First-principles data

Cu2O (space group Pn-3m) (at 9 GPa) was studied in GW (G₀W₀@PBEsol), where its calculated E_gap equals 1.0 eV. In experiments on Cu2O (Pn-3m) at ambient pressure, the band gap is 2.0 eV (0 K).
orthorhombic As2GaIn2P (space group Immm, orthorhombic) was studied in LDA, where its calculated E_gap equals 0.0 eV.
Within PBE0@PBE, cubic Na3YCl6 (sodium yttrium chloride) (space group Fm-3m, cubic) is found to have a calculated E_gap of 5.9 eV.
tetragonal KScTi2O6 (potassium scandium titanium oxide) (space group P4/mmm, tetragonal) (in the KScNb2O6 lattice) was studied in PBE, where its calculated E_gap equals 1.3 eV.
CrNbF6 (space group I4/mmm) (+1.5% biaxial strain in the (001) plane) was studied in r2SCAN, where its calculated E_gap equals 0.8 eV.
Al2PAs (space group R3m) (+3% uniaxial strain along [0001]) was studied in HSE06@PBE, where its calculated E_gap equals 1.9 eV.
Within HSE06, hexagonal BiSb (bismuth antimonide) (space group P63/mmc, hexagonal) is found to have a calculated E_gap of 0.0 eV.
Au6CdZrSe6 (space group R3) (+0.75% biaxial strain in the (0001) plane) was studied in HSE06 (remark: doubtful: the step to a band edge, which was taken from another method's bands, may not hold here), where its calculated E_gap equals 1.2 eV.
Within HSE06@PBE, B-O5Ta2 (space group C2/c, monoclinic) is found to have a calculated E_gap of 5.0 eV. Measurements on O5Ta2 (phase not stated) find a band gap of 4.0 eV (n-type).
Within LDA, orthorhombic Ge3N8Si3 (space group Imm2, orthorhombic) (+1% (001) biaxial strain) is found to have a calculated E_gap of 1.9 eV.
Within rev-vdW-DF2, antifluorite Rb2O (space group Fm-3m) is found to have a calculated E_gap of 1.4 eV.
Within HSE06@PBE, proustite Ag3AsS3 (-3% [0001] uniaxial strain) is found to have a calculated E_gap of 1.7 eV. Measurements on unstrained Ag3AsS3 (R3c) find an optical gap of 2.01 eV (with the transitions taken as indirect, at an unstated temperature, from a Tauc plot).
monoclinic AgCuAl2 intermetallic (space group P2/m, monoclinic) (+1.2% (001) biaxial strain) was studied in rev-vdW-DF2, where its calculated E_gap equals 0.0 eV.
Ta2Nb4AsP5 (space group Imm2) (-1.5% biaxial strain in the (001) plane) was studied in PBEsol, where its calculated E_gap equals 0.0 eV.
orthorhombic AsB4N3 (space group Pmm2, orthorhombic) (+0.5% (100) biaxial strain) was studied in PBEsol, where its calculated E_gap equals 0.0 eV.
Within r2SCAN, CdI2-type HfSe2 is found to have a calculated E_gap of 0.6 eV. In experiments on it, the band gap is 1.13 eV (CdI2 type, indirect, optical absorption).
monoclinic Pt3S2Se4 (space group C2/m, monoclinic) (-2.4% (001) biaxial strain) was studied in PBE0, where its calculated E_gap equals 0.6 eV.
delta′-NNb (space group P63/mmc, hexagonal) (+0.8% (0001) biaxial strain) was studied in TPSS, where its calculated E_gap equals 0.0 eV. Experiment gives unstrained NNb (phase not stated) a band gap of 0 eV (a metal, no gap).
Sn2ZrTiO6 (space group Pmm2) (+3% uniaxial strain along [001]) was studied in PBE, where its calculated E_gap equals 1.7 eV.
NaYbS2 (space group R-3m) (-2% uniaxial strain along [0001]) was studied in LAK (remark: 4f levels left out), where its calculated E_gap equals 3.1 eV. Experimentally, unstrained NaYbS2 (R-3m) has a band gap of 2.7 eV (optical absorption).
cubic N4Si3 (space group Fd-3m, cubic) (in the Ge3N4 lattice) was studied in MS2, where its calculated E_gap equals 3.1 eV. Experimentally, unstrained N4Si3 (amorphous) has a band gap of 5.0 eV (stoichiometric).
Within PBE, cubic Re2CoSi (rhenium cobalt silicide) (space group F-43m, cubic) (in the Mn2CoSi lattice) is found to have a calculated E_gap of 0.0 eV.
tetragonal Ba2TiSnO6 (barium titanium tin oxide) (space group P4/mmm, tetragonal) (-2.25% (001) biaxial strain) was studied in HSE06, where its calculated E_gap equals 4.5 eV.
monoclinic HfZrCl8 (hafnium zirconium chloride) (space group P2, monoclinic) was studied in PBE0@PBE, where its calculated E_gap equals 6.0 eV.